Computed values

SevenNet-0 (machine-learned potential) predicts that ordered Mg0.4Zn0.6O [R3m, rhombohedral] (-1% uniaxial deformation along [0001]) has an elastic strain energy of 0.639 meV per atom and a σ_uniaxial (tensile > 0) of -1.660 GPa. DFT-PBE predicts that PbSn4Se5 [I4/mmm, tetragonal] has a unit cell dimension a of 4.306 Å, a lattice parameter c of 30.46 Å, a mass density of 6.332 g/cc, a mean nearest-neighbor separation of 3.014 Å, a shortest Se–neighbor distance in the first coordination shell of 2.997 Å and a longest Se–X distance (X = first-shell neighbor) of 3.106 Å. rev-vdW-DF2 gives Co6ZrSnGe5 [P-6m2, hexagonal] a density of states within about 0.4 eV of the Fermi energy of 0.751 states/eV per atom. DFT-PBEsol gives ordered Hg0.5Zn0.5Se0.5Te0.5 [R3m, rhombohedral] a formation energy from the elements of -0.33 eV atom⁻¹. DFT-PBE gives LaCuOS [P4/nmm] (remark: doubtful) a low-frequency dielectric constant of 24.1. DFT-PBEsol predicts that a nanosheet of FeGaO2Br2 (constrained to the FeGaO2Cl2 lattice) has a maximum local spin moment of 3.647 μB. DFT-PBEsol predicts that Li4TeSeO8 [Amm2, orthorhombic] (-1.5% equibiaxial strain in (001)) has an electron effective mass m* of 0.68 m₀. DFT (LDA) gives sodium nitrite (NaNO2) [Imm2, orthorhombic] (+1.6% uniaxial deformation along [010]) a volume per atom of 12.1 Å^3/atom. When unstrained NaNO2 (Imm2) is measured, the volume is 13.83 Å³/atom (diffraction). SevenNet-l3i5 (machine-learned potential) predicts that Mg2C2O3Se3 [C2, monoclinic] has a shear modulus (VRH average) of 8.28 GPa, an E_VRH of 22.48 GPa, a νH of 0.358, a speed of sound (longitudinal, polycrystalline) of 3.582 km s⁻¹, a S-wave velocity of the polycrystalline material of 1.685 km s⁻¹ and an elastic Debye temperature θD of 206.8 K. DFT-r2SCAN gives Ti5Al2C3 [R-3m, rhombohedral] (+2% equibiaxial strain in (0001)) a density of states within about 0.2 eV of the Fermi energy of 0.276 states/eV per atom. SevenNet-0 (machine-learned potential) gives ZrNi4Zn [F-43m, cubic] (-1.6% uniaxial deformation along [001]) an elastic strain energy of 1.136 meV per atom and a σ_uniaxial (tensile > 0) of -1.736 GPa. MACE-MPA-0 (machine-learned potential) gives Cu3NbSe2S2 [Cmm2, orthorhombic] (+1% equibiaxial strain in (001)) a volume per atom of 22.8 Å^3/atom. DFT-r2SCAN gives ordered AlP0.75As0.25 [Cm, monoclinic] (uniaxially strained by -3.6% along [010], zero transverse strain) (remark: doubtful) an electron effective mass m* of 0.32 m₀. DFT-PBEsol predicts that RhCo2 [C2/m, monoclinic] (-3% uniaxial deformation along [010]) (remark: doubtful) has an elastic strain energy of 11.70 meV per atom. DFT (LDA) gives LaYGa2O6 [P4/mmm, tetragonal] (at 12 GPa) a volume per atom of 10.5 Å^3/atom. DFT-r2SCAN predicts that cubic Laves phase yttrium dialuminide (at 2 GPa) has a density of states within about 0.2 eV of the Fermi energy of 0.557 states/eV per atom and a Tm of 2027 K. When YAl2 (Fd-3m) at ambient pressure is measured, the melting point is 1758 K. PET-MAD-S 1.6 (machine-learned potential) gives Ti2TaMoAl12 [P4/mmm] (+3% shear strain between [110] and [001]) an elastic strain energy of 4.393 meV per atom and a shear stress of 3.045 GPa. MACE-MPA-0 (machine-learned potential) predicts that MoMnN [I-4m2, tetragonal] has an elastic stiffness constant C44 of 79.64 GPa, a νH of 0.246, a speed of sound (longitudinal, polycrystalline) of 5.920 km s⁻¹, a S-wave velocity of the polycrystalline material of 3.438 km s⁻¹ and an elastic Debye temperature θD of 506.2 K. PET-OMAD-S (machine-learned potential) gives ordered In0.5Ga1.5BN3 [P3m1, trigonal] (remark: without LO-TO splitting) a maximum zone-center phonon frequency (no LO-TO splitting) of 1167 cm⁻¹. DFT-PBEsol gives ordered Hf0.25Zr0.75O2 [P2, monoclinic] a hole effective mass (harmonic mean over directions) of 2.173 m₀. SCAN gives PtCu3 [Pm-3m] a calculated energy band gap of 0.00 eV. When it is measured, the band gap is 0 eV (ordered L1_2, metallic, no gap). DFT-PBEsol predicts that Ge2CoZnS4 [P4/mmm, tetragonal] has a density of states within about 0.2 eV of the Fermi energy of 0.511 states/eV per atom and a near-EF spin polarization of -53.84 %. DFT-PBEsol predicts that rock-salt TaC [Fm-3m] (at 2.5 GPa) has a volume per atom of 10.9 Å^3/atom. Measurements on TaC (Fm-3m) at ambient pressure find a volume of 11.04 Å³/atom (diffraction). PW91 predicts that fcc silver (remark: doubtful) has a density of states within about 0.2 eV of the Fermi energy of 0.274 states/eV per atom. DFT-r2SCAN predicts that LuTmIn2 [Fm-3m, cubic] has a density of states within about 0.2 eV of the Fermi energy of 2.407 states/eV per atom, an average band velocity magnitude at EF of 1.601 10⁵ m/s, a near-EF spin polarization of -76.58 % and a maximum local spin moment of 1.477 μB. DFT-r2SCAN gives a nanosheet of ZrSnTe4 a density of states within about 0.2 eV of the Fermi energy of 0.258 states/eV per atom. DFT-r2SCAN predicts that CoNi3Si8 [Pmmm, orthorhombic] has a unit cell dimension a of 3.790 Å, a length of lattice vector b of 5.315 Å, a lattice parameter c of 7.585 Å, a mass density of 4.996 g/cc, a mean nearest-neighbor separation of 2.300 Å and a shortest Ni–neighbor distance in the first coordination shell of 2.306 Å. DFT (LDA) gives ZrSi5N8 [R-3m, rhombohedral] (remark: doubtful: it includes the strain energy of another functional's geometry) a formation energy from the elements of -1.23 eV atom⁻¹. r2SCAN+D3(BJ)-ATM predicts that a sheet of GaSe (+3% uniaxial strain in its plane, at right angles to a shortest lattice vector, other dimensions held) has an ionization potential (IP) of 5.98 eV. MACE-MPA-0 (machine-learned potential) gives CoNiGeSi [P21/m, monoclinic] (+0.75% uniaxial deformation along [001]) an elastic strain energy of 0.259 meV per atom and a σ_uniaxial (tensile > 0) of 0.896 GPa. DFT-PBE predicts that a nanosheet of ReMoO6 (remark: doubtful) has an electron work function of 5.90 eV. DFT-PBE predicts that cubic indium nitride (at 3 GPa) has a bulk elastic modulus of 135 GPa. In the lab, InN (wurtzite, P63mc) at ambient pressure shows a bulk modulus of 139 GPa (X-ray).